When hexagonal tungsten molybdenum selenide (WMo<sub>3</sub>Se<sub>8</sub>) (space group P-6m2) (biaxially strained by +0.5% in the (0001) plane) is calculated with LDA, the total energy per atom referenced to zero strain is 0.594 meV per atom and the average in-plane stress (σ<sub>xx</sub> + σ<sub>yy</sub>)/2 (tensile > 0) is 1.172 GPa.
We ran PBEsol on Pb2ZrTiO6 (space group P4mm) (-2.4% biaxial strain in the (110) plane) and found that its total energy per atom referenced to zero strain is 11.13 meV per atom and its average in-plane stress (σ<sub>xx</sub> + σ<sub>yy</sub>)/2 (tensile > 0) is -5.747 GPa.
We ran PBE0 on trigonal InGa<sub>3</sub>TeSe<sub>3</sub> (space group P3m1) (biaxially strained by -1.5% in the (0001) plane) and found that its calculated minimum direct band gap is 2.123 eV.
We ran PET-OMAD-S (machine-learned potential) on orthorhombic tantalum molybdenum oxide (Ta<sub>2</sub>MoO<sub>8</sub>) (space group Cmmm) and found that its atomic volume is 13.7 A^3/atom.
We ran PBEsol on orthorhombic barium calcium hafnium oxide (BaCaHf<sub>2</sub>O<sub>6</sub>) (space group Pmm2) and found that its calculated minimum direct band gap is 3.709 eV.
We ran PBEsol on monoclinic MgBiSbSe<sub>4</sub> (space group C2/m) (ε_[100] = -1%, uniaxial) (remark: doubtful: the differences between the cells may be largely numerical noise or rounding) and found that its electron band mass is 0.28 m_0.
We ran MACE-MPA-0 (machine-learned potential) on VMn3O8 (space group Pmmm) (+1.5% biaxial strain in the (010) plane) and found that its total energy per atom referenced to zero strain is 4.204 meV per atom and its average in-plane stress (σ<sub>xx</sub> + σ<sub>yy</sub>)/2 (tensile > 0) is 4.323 GPa.
We ran r²SCAN on CuSbS2 (space group R3m) and found that its atomic volume is 21.9 A^3/atom. As measured, CuSbS2 (Pnma) has a volume of 20.70 Å³/atom (diffraction).
We ran r²SCAN on tetragonal strontium calcium vanadium oxide (Sr<sub>2</sub>Ca<sub>2</sub>V<sub>3</sub>O<sub>10</sub>) (space group I4/mmm) and found that its magnetic moment per atom is 0.18 μB per atom.
When orthorhombic zirconium chromium nitride (ZrCr<sub>3</sub>N<sub>4</sub>) (space group Cmmm) is calculated with PET-OMat-S (machine-learned potential) (remark: without LO-TO splitting), the maximum zone-center phonon frequency (no LO-TO splitting) is 603 cm⁻¹.
We ran PBEsol on orthorhombic iron cobalt boride (Fe<sub>3</sub>CoB<sub>4</sub>) (space group Imm2) and found that its atomic volume is 7.8 A^3/atom.
We ran SevenNet-l3i5 (machine-learned potential) on orthorhombic cobalt cadmium oxide (CoCdO<sub>3</sub>) (space group Pnma) and found that its total energy with respect to the C2/c structure is 42.06 meV per atom.
We ran PBEsol on rhombohedral SnGeSe<sub>2</sub> (space group R-3m) (biaxially strained by +1% in the (0001) plane) and found that its atomic volume is 24.0 A^3/atom.
We ran r²SCAN on Cs4CdNi3F12 (space group R-3m) (+3.6% biaxial strain in the (0001) plane) and found that its magnetic moment per atom is 0.30 μB per atom.
We ran MACE-MPA-0 (machine-learned potential) on hexagonal tantalum niobium nitride (TaNb<sub>3</sub>N<sub>4</sub>) (space group P-6m2) (+1.5% biaxial strain parallel to (10-10), zero out-of-plane strain) and found that its total energy per atom referenced to zero strain is 12.09 meV per atom and its average in-plane stress (σ<sub>xx</sub> + σ<sub>yy</sub>)/2 (tensile > 0) is 11.57 GPa.
We ran MACE-MPA-0 (machine-learned potential) on rhombohedral gadolinium yttrium oxide (GdYO<sub>2</sub>) (space group R3m) (biaxially strained by -2% in the (0001) plane) and found that its atomic volume is 18.8 A^3/atom.
When orthorhombic Sr<sub>2</sub>SBr<sub>2</sub> (space group Ibam) is calculated with MACE-MPA-0 (machine-learned potential), the atomic volume is 36.8 A^3/atom.
When cubic Ni (space group Im-3m) is calculated with r²SCAN, the mean density of states in a window of roughly ±0.2 eV centred on E<sub>F</sub> is 1.409 states/eV per atom, the mean magnitude of the group velocity on the Fermi surface is 3.095 10⁵ m/s, the DOS spin polarization near E<sub>F</sub> is -79.23 % and the maximum spin magnetic moment on a single atom is 0.689 Bohr magnetons. Experimentally, Ni (fcc, Fm-3m) has an ordered moment of 0.6 μB (for Ni, 0 K, neutron diffraction).
When TaN (space group I41md) (+2% biaxial strain in the (001) plane) is calculated with r²SCAN, the atomic volume is 11.2 A^3/atom. Experiment gives unstrained TaN (P6/mmm) a volume of 11.28 Å³/atom (diffraction).
We ran PW91 on hexagonal intermetallic NbCu (space group P6<sub>3</sub>/mmc) (remark: doubtful) and found that its mean density of states in a window of roughly ±0.2 eV centred on E<sub>F</sub> is 0.672 states/eV per atom.
We ran PBEsol on LaYTi2O6 (space group Fm-3m) and found that its mean density of states in a window of roughly ±0.2 eV centred on E<sub>F</sub> is 0.386 states/eV per atom.
When β1-NiZn (biaxially strained by -1.6% in the (001) plane) is calculated with PBE, the cell parameter a is 2.673 Å, the length of lattice vector c is 3.360 Å, the theoretical density is 8.582 g/cm³, the average distance from each atom to its closest neighbor is 2.529 Å, the shortest Zn–X distance (X in the first shell) is 2.529 Å and the maximum first-shell Zn–neighbour separation r<sub>max</sub> is 2.673 Å. In the lab, unstrained NiZn (L1_0, P4/mmm) shows a = 2.73, c = 3.19 Å.
When monoclinic TaWSSe<sub>3</sub> (space group Pm) (ε_[100] = -1.5%, uniaxial) is calculated with PBE+D3(BJ), the atomic volume is 19.8 A^3/atom.
When Hf3VS8 (space group P-3m1) (+2% biaxial strain in the (0001) plane, other dimensions held) is calculated with rVV10, the average distance from each atom to its closest neighbor is 2.546 Å, the shortest Hf–X distance (X in the first shell) is 2.571 Å and the maximum first-shell Hf–neighbour separation r<sub>max</sub> is 2.571 Å.